hybrid DFT (HSE06) run on trigonal Mg2SSe (P3m1, #156) finished: calculated smallest valence-to-conduction band gap at the same k-point = 3.659 eV
r2SCAN+D4 run on Ga3AsSb2 (Imm2), (010) surface, 19.0 Å film finished: calculated smallest valence-to-conduction band gap at the same k-point = 0.583 eV
HSE06@PBE run on rutile-type O2Zr (P4_2/mnm, #136), (001)-oriented surface, thickness t = 4.8 Å finished: calculated smallest valence-to-conduction band gap at the same k-point = 4.367 eV [experimental value: bulk O2Zr (monoclinic, P21/c): smallest direct gap 5.3 eV (electron energy loss spectroscopy)]
revTPSS run on rhombohedral GeSb2Se4 (R3m, #160) (remark: doubtful) finished: calculated smallest valence-to-conduction band gap at the same k-point = 0.449 eV
PBE0@PBE run on InGaO3 (R-3) finished: calculated smallest valence-to-conduction band gap at the same k-point = 3.844 eV [experimental value: InGaO3 (β-Ga2O3 type, C2/m): band gap 3.3 eV (approximate)]
hybrid DFT (HSE06) run on trigonal GeSi2 (P3m1, #156), (11-20)-oriented surface, film thickness: 3.9 Å, termination: H finished: calculated smallest valence-to-conduction band gap at the same k-point = 2.850 eV
DFT (LDA) run on monoclinic S3SeSn2 (Pm, #6), isolated sheet, layer count 1 finished: calculated smallest valence-to-conduction band gap at the same k-point = 1.007 eV
HSE06@PBE run on orthorhombic HfO4Si (Pmn2_1, #31), (100)-oriented surface, thickness t = 7.5 Å finished: calculated smallest valence-to-conduction band gap at the same k-point = 5.157 eV
HSE06@PBE run on pyrite-type P2Pt (Pa-3, #205) finished: calculated smallest valence-to-conduction band gap at the same k-point = 2.123 eV
HSE06@PBE run on Ta2O5 (Pmmn) finished: calculated smallest valence-to-conduction band gap at the same k-point = 4.708 eV [experimental value: Ta2O5 (Amm2): band gap 4.0 eV (powder, diffuse reflectance)]
PBE0@PBE run on orthorhombic AlAsGa2P2 (Imm2, #44) finished: calculated smallest valence-to-conduction band gap at the same k-point = 2.975 eV
HSE06@PBE run on monoclinic BiGeSbTe4 (Pm, #6), isolated sheet, layer count 1 finished: calculated smallest valence-to-conduction band gap at the same k-point = 0.931 eV [experimental value: bulk BiGeSbTe4 (trigonal, R-3m): band gap 0.2 eV]
HSE06@PBE run on CsRbO2 (Imm2), (100) surface, 10.5 Å film finished: calculated smallest valence-to-conduction band gap at the same k-point = 2.354 eV
PBE0@PBE run on orthorhombic SSeZn2 (Pmc2_1, #26), (010)-oriented surface, thickness t = 6.7 Å (remark: doubtful: differences from other cells or methods may come from unequal k-meshes, smearings or other settings) finished: calculated smallest valence-to-conduction band gap at the same k-point = 3.649 eV
hybrid DFT (HSE06) run on ZrSnS2Se2 (Pm), sheet, 2 layers finished: calculated smallest valence-to-conduction band gap at the same k-point = 0.996 eV
HSE06@PBE run on monoclinic GeSSnTe (Cm, #8) finished: calculated smallest valence-to-conduction band gap at the same k-point = 0.679 eV
r2SCAN+SOC run on trigonal GeSi (P3m1, #156), (11-20)-oriented surface, film thickness: 8.0 Å, termination: H finished: calculated smallest valence-to-conduction band gap at the same k-point = 1.435 eV
DFT (PBEsol) run on Y2Ni2BiSb (R3m) finished: calculated smallest valence-to-conduction band gap at the same k-point = 0.983 eV
DFT (LDA) run on monoclinic MoTe4W (C2/m, #12), isolated sheet, 2-layer slab finished: calculated smallest valence-to-conduction band gap at the same k-point = 1.010 eV
DFT (r2SCAN) run on trigonal HfS6Zr2 (P-3m1, #164), (11-20)-oriented surface, thickness t = 7.0 Å finished: calculated smallest valence-to-conduction band gap at the same k-point = 1.435 eV
WC run on tetragonal InLiO2 (I4_1/amd, #141), (110)-oriented surface, thickness t = 9.2 Å finished: calculated smallest valence-to-conduction band gap at the same k-point = 1.663 eV
hybrid DFT (HSE06) run on monoclinic Sb4Se3Te3 (C2/m, #12), (010)-oriented surface, thickness t = 8.3 Å finished: calculated smallest valence-to-conduction band gap at the same k-point = 1.668 eV
PBE0@PBE run on rhombohedral NaSbTe2 (R-3m, #166), (11-20)-oriented surface, thickness t = 6.5 Å finished: calculated smallest valence-to-conduction band gap at the same k-point = 1.096 eV [experimental value: bulk NaSbTe2 (alloy, Fm-3m): band gap 0.47 eV]
HSE06@PBE run on ZnSiN2 (R3m), (11-20) surface, 6.2 Å film finished: calculated smallest valence-to-conduction band gap at the same k-point = 2.754 eV